DFT results

## In$_2$Al$_2$NSb$_3$ (P3m1)
DFT-LDA results
N(E) within ~0.2 eV of E$_F$: 0.155 states/eV per atom

## TiNiIn5 (P4/mmm)
r2SCAN meta-GGA results
N(E) within ~0.2 eV of E$_F$: 0.559 states/eV per atom

## WMo5 (Cmmm)
optPBE-vdW results
N(E) within ~0.2 eV of E$_F$: 0.619 states/eV per atom

## Ta5Al (Cmmm)
HSE06 hybrid DFT results
N(E) within ~0.2 eV of E$_F$: 0.778 states/eV per atom

## Mo$_4$N$_3$ (R$\bar{3}$m)
SOGGA results
N(E) within ~0.2 eV of E$_F$: 0.617 states/eV per atom

## CrIr$_3$ (Pm$\bar{3}$m), biaxial ε$_∥$ = +0.75%, (110) plane
DFT-LDA results
N(E) within ~0.2 eV of E$_F$: 0.750 states/eV per atom
mean Fermi velocity ⟨v$_F$⟩: 5.385 10⁵ m/s
spin polarization near E$_F$: 36.78 %
highest spin moment of any atom: 1.402 μB
energy difference ΔE with respect to the unstrained lattice: 3.676 meV/atom
mean in-plane stress σ$_∥$ (positive = tensile): 5.982 GPa

## TaGaP (P4/nmm), on the lattice of TaSiP
HSE03 results
N(E) within ~0.2 eV of E$_F$: 0.301 states/eV per atom

## La$_2$Ir$_2$Ni (Immm), biaxial ε$_∥$ = +1.5%, (001) plane
DFT-LDA results
N(E) within ~0.2 eV of E$_F$: 0.514 states/eV per atom

## Sc3ZrCu2 (P4/mmm)
HSE06 hybrid DFT results
N(E) within ~0.2 eV of E$_F$: 0.755 states/eV per atom
G$_{Hill}$: 40.06 GPa
E$_{VRH}$: 103.2 GPa
elastic stiffness coefficient c$_{11}$: 135.0 GPa
elastic stiffness coefficient c$_{12}$: 54.25 GPa
elastic stiffness coefficient c$_{13}$: 56.82 GPa

## ZnCo$_3$Al$_2$ (P4/mmm), in the unit cell of MgCo$_3$Al$_2$
SCAN+rVV10 results
N(E) within ~0.2 eV of E$_F$: 0.325 states/eV per atom

## LaYPdZn (Amm2)
r2SCAN meta-GGA results
N(E) within ~0.2 eV of E$_F$: 0.954 states/eV per atom
mean Fermi velocity ⟨v$_F$⟩: 2.941 10⁵ m/s
isotropically averaged Drude plasma energy: 3.479 eV
direction-averaged ρλ: 15.20 10⁻¹⁶ Ω m²

## TiRuGe (P-62m)
r2SCAN meta-GGA results
N(E) within ~0.2 eV of E$_F$: 0.556 states/eV per atom

## zirconium nitride (ZrN) (P$\bar{6}$2m)
DFT (PBEsol) results
N(E) within ~0.2 eV of E$_F$: 0.701 states/eV per atom
isotropically averaged Drude plasma energy: 3.833 eV
Drude plasma frequency for light polarized in the basal plane: 3.246 eV
intraband plasma frequency ω$_p$ (E ∥ c): 4.796 eV
direction-averaged ρλ: 11.76 10⁻¹⁶ Ω m²
product of resistivity and electron mean free path in the ab plane: 16.31 10⁻¹⁶ Ω m²
experiment: ZrN (Fm-3m): plasma energy 8.07 eV (at room temperature, by spectroscopic ellipsometry, on an epitaxial film), plasma energy 8.07 eV (film, 295 K, Drude-Lorentz fit to published optical spectra), plasma energy 8.08 eV (film, Drude-Lorentz fit to a published dielectric function)

## TiTaSi$_2$ (P2/m)
r2SCAN meta-GGA results
N(E) within ~0.2 eV of E$_F$: 0.680 states/eV per atom
mean Fermi velocity ⟨v$_F$⟩: 4.731 10⁵ m/s

## RuPt$_2$ (I4/mmm)
DFT-LDA results
N(E) within ~0.2 eV of E$_F$: 1.155 states/eV per atom
mean Fermi velocity ⟨v$_F$⟩: 3.345 10⁵ m/s

## Cu2Sb-type MnAlGe (P4/nmm), -2% biaxial strain in the (110) plane
HSE06 hybrid DFT results
N(E) within ~0.2 eV of E$_F$: 0.283 states/eV per atom
spin polarization near E$_F$: -26.14 %
highest spin moment of any atom: 3.772 μB
experiment: unstrained MnAlGe (P4/nmm): ordered moment 1.4 μB (powder, for Mn, neutron diffraction)

## TiNb$_2$Cr (P4/mmm), in the unit cell of TiV$_2$Cr
WC results
N(E) within ~0.2 eV of E$_F$: 1.203 states/eV per atom
mean Fermi velocity ⟨v$_F$⟩: 4.273 10⁵ m/s

## Cu$_2$HgSnSe$_2$Te$_2$ (Fmm2)
optB86b-vdW results
N(E) within ~0.2 eV of E$_F$: 0.108 states/eV per atom

## YZnSn$_2$ (P4/nmm)
rev-vdW-DF2 results
N(E) within ~0.2 eV of E$_F$: 0.425 states/eV per atom

## Au$_2$SiSb (R$\bar{3}$m), in the unit cell of Au$_2$GeSb
optB88-vdW results
N(E) within ~0.2 eV of E$_F$: 0.439 states/eV per atom
mean Fermi velocity ⟨v$_F$⟩: 9.999 10⁵ m/s

## TiCu$_7$ (Fm$\bar{3}$m), in the unit cell of TiIr$_7$
HSE06 hybrid DFT results
N(E) within ~0.2 eV of E$_F$: 0.497 states/eV per atom
spin polarization near E$_F$: 19.77 %

## HfIrAuIn (F-43m)
rMS-RPBEl results
N(E) within ~0.2 eV of E$_F$: 0.531 states/eV per atom
mean Fermi velocity ⟨v$_F$⟩: 5.553 10⁵ m/s

## Au$_2$Ge$_2$BiSb (Pm), +0.5% uniaxial deformation along [001]
HSE06 hybrid DFT results
remark: doubtful: it relaxed to a cell whose proportions differ from the given one's by over 8%
N(E) within ~0.2 eV of E$_F$: 0.397 states/eV per atom
energy difference ΔE with respect to the unstrained lattice: 0.118 meV/atom
tension-positive uniaxial stress: 0.296 GPa

## LaScSe2 (P4/mmm), on the lattice of YScSe2
DFT (PBEsol) results
N(E) within ~0.2 eV of E$_F$: 0.593 states/eV per atom
mean Fermi velocity ⟨v$_F$⟩: 6.186 10⁵ m/s
isotropically averaged Drude plasma energy: 5.833 eV
Drude plasma frequency for light polarized in the basal plane: 5.839 eV
intraband plasma frequency ω$_p$ (E ∥ c): 5.821 eV
direction-averaged ρλ: 10.28 10⁻¹⁶ Ω m²

## TaW$_2$ (Fd$\bar{3}$m)
DFT-LDA results
N(E) within ~0.2 eV of E$_F$: 0.969 states/eV per atom

## Ti$_3$C$_2$N (I4/mmm), in the unit cell of Zr$_3$C$_2$N
HSE06 hybrid DFT results
N(E) within ~0.2 eV of E$_F$: 0.258 states/eV per atom

## Ta4VCN4 (P3m1)
r2SCAN meta-GGA results
N(E) within ~0.2 eV of E$_F$: 0.329 states/eV per atom

## AgF2 (P21/c), +1% biaxial strain in the (001) plane, other dimensions held
DFT (PBEsol) results
N(E) within ~0.2 eV of E$_F$: 0.431 states/eV per atom
energy difference ΔE with respect to the unstrained lattice: 1.064 meV/atom
mean in-plane stress σ$_∥$ (positive = tensile): 1.132 GPa

## TaPt (Pmma), +2% uniaxial deformation along [001]
HSE06 hybrid DFT results
N(E) within ~0.2 eV of E$_F$: 0.633 states/eV per atom
mean Fermi velocity ⟨v$_F$⟩: 4.677 10⁵ m/s
energy difference ΔE with respect to the unstrained lattice: 7.266 meV/atom
tension-positive uniaxial stress: 6.833 GPa

## BaCoCu2O4 (P4/mmm)
optB86b-vdW results
N(E) within ~0.2 eV of E$_F$: 0.744 states/eV per atom
spin polarization near E$_F$: -77.62 %
highest spin moment of any atom: 1.358 μB

## BaIrTe (P-6m2)
DFT-LDA results
N(E) within ~0.2 eV of E$_F$: 0.870 states/eV per atom

## PdCoO$_2$ delafossite, biaxial ε$_∥$ = -0.8%, (10$\bar{1}$0) plane
HSEsol+SOC results
N(E) within ~0.2 eV of E$_F$: 0.072 states/eV per atom
energy difference ΔE with respect to the unstrained lattice: 2.388 meV/atom
mean in-plane stress σ$_∥$ (positive = tensile): -4.932 GPa